Calculated properties

[mBJ] beta-BiI, iodine-site selenium (Se(I)) (site 2 of 2), 1 in 12: calculated widest gap near the Fermi level = 0.673 eV, calculated gap between filled and empty levels = 0.000 eV [experiment: BiI (C2/m): band gap = 0.14 eV (ARPES on cleaved)]
[EAM (force field)] triclinic Ag4Al5(001) slab in P-1, 13.5 Å film: surface energy = 0.9 J/m²
[SCAN+rVV10] tetragonal Cl4Cs2I2Sn in I4/mmm (remark: doubtful: it includes the strain energy of another functional's geometry): energy of formation = -1.6 eV per atom
[DFT-PBEsol] monoclinic AsH2MnO5 in C2/c, neutral missing hydrogen atom (V(H)), 36-atom cell, from the pure elements (remark: not the ground state): defect formation energy = 1.4 eV
[r2SCAN+SOC] trigonal C4SiTa2Zr in P3m1: density of states within about 0.4 eV of the Fermi level = 0.429 states/eV per atom
[DFT-r2SCAN] tetragonal AlMo2Ti3(101) slab in P4/mmm, 12.1 Å film: work function = 3.5 eV
[MACE-MPA-0 (machine-learned potential)] orthorhombic ordered BaS0.2Se0.8(100) slab in Immm, 9.2 Å film: surface energy = 0.6 J/m²
[PET-OMat-S (machine-learned potential)] Zr3Al2 in P42/mnm, (100) surface, 11.4 Å film: surface energy = 1.8 J/m²